FeCoNi (Imm2) by MACE-MPA-0 (machine-learned potential) → volume 11.3 Å³ per atom
Ta2O5 (Cmmm) by PBEsol → volume 13.6 Å³ per atom; vs lab value: Ta2O5 (Pmmm): volume 12.73 Å³/atom (diffraction)
MoSTe (R3m, no. 160), -1.6% biaxial strain in the (0001) plane by rev-vdW-DF2 → volume 20.8 Å³ per atom
RbZn4As3 (P4/mmm, no. 123), +1.5% biaxial strain in the (001) plane by PBE → volume 23.7 Å³ per atom; vs lab value: unstrained RbZn4As3 (P4/mmm): volume 22.52 Å³/atom (200 K, diffraction)
AlB2-type tantalum diboride (P6/mmm, no. 191) by PBEsol → volume 9.1 Å³ per atom; vs lab value: volume 8.90 Å³/atom (diffraction)
W2Se3S (Pm, no. 6) by rev-vdW-DF2 → volume 20.0 Å³ per atom
Nb3CN2 (Pmmn, no. 59) by MACE-MPA-0 (machine-learned potential) → volume 11.2 Å³ per atom
Ti4In2CO (P-3m1, no. 164), -0.5% biaxial strain in the (0001) plane by MACE-MPA-0 (machine-learned potential) → volume 14.8 Å³ per atom
wurtzite GaN (P63mc) by r2SCAN+D3(BJ) → volume 11.3 Å³ per atom; vs lab value: volume 11.52 Å³/atom (diffraction)
Cu2Hg2N (P4/mmm, no. 123) by LDA (remark: doubtful: it relaxed to a cell whose proportions differ from the given one's by over 8%) → volume 15.5 Å³ per atom
Au4In7Sb (Amm2, no. 38), at 1 GPa by PBEsol → volume 23.2 Å³ per atom
RbLaHf2S6 (P4/mmm, no. 123) by PBEsol → volume 23.8 Å³ per atom
MgSnSiO5 (Amm2, no. 38) by PBE → volume 11.5 Å³ per atom
SnGe3 (R3m, no. 160), +2% uniaxial strain along [0001] by r2SCAN+D3(BJ) → volume 25.9 Å³ per atom
La4N2Te3 (Pnnm, no. 58) by PBE → volume 30.3 Å³ per atom
AlCu (Pm-3m, no. 221), started as P4/mmm by SevenNet-0 (machine-learned potential) → volume 13.3 Å³ per atom; vs lab value: AlCu (C2/m): volume 14.03 Å³/atom (diffraction)
Nb2Si3C5 (R3m, no. 160), +2% uniaxial strain along [0001] by PET-OMAD-S (machine-learned potential) → volume 11.9 Å³ per atom
HfZr2SiO8 (P-4m2, no. 115), at 16 GPa by PBE → volume 10.1 Å³ per atom
PbSrTi2O6 (P4mm, no. 99) by SevenNet-0 (machine-learned potential) → volume 12.6 Å³ per atom
Cu3NbSe3S (R3m) by PBE+D3(BJ)-ATM → volume 21.4 Å³ per atom
YAl3Te4 (I422, no. 97) by SevenNet-0 (machine-learned potential) → volume 27.7 Å³ per atom
ScBN2 (P3m1, no. 156) by PET-OMat-S (machine-learned potential) → volume 10.3 Å³ per atom
HfTiI8 (P2, no. 3), +0.5% uniaxial strain along [010] by PBE+D3(BJ) → volume 38.2 Å³ per atom
CoFe (R-3m, no. 166), +0.75% uniaxial strain along [0001] by PBEsol → volume 10.8 Å³ per atom; vs lab value: unstrained CoFe (Pm-3m): volume 11.66 Å³/atom (diffraction)
MgB2F8 (P-3m1, no. 164) by SevenNet-0+D3(BJ) (machine-learned potential) → volume 11.7 Å³ per atom
In3Al5N8 (Pm, no. 6) by SevenNet-0 (machine-learned potential) → volume 12.6 Å³ per atom
PbCdF4 (R-3m, no. 166) by PBEsol → volume 15.1 Å³ per atom
SnSi3CGe3 (Pmm2), -2.4% biaxial strain in the (001) plane by PET-OMAD-S (machine-learned potential) → volume 18.6 Å³ per atom
AlWMo2 (P2/m, no. 10), +1.6% biaxial strain in the (100) plane by PET-OMat-S (machine-learned potential) → volume 16.0 Å³ per atom
full-Heusler NbFe2Al by PBE → volume 13.0 Å³ per atom
CuAl3 (I4/mmm, no. 139) by BLYP → volume 15.9 Å³ per atom
Al2PAs (R3m) by r2SCAN+D4 → volume 21.5 Å³ per atom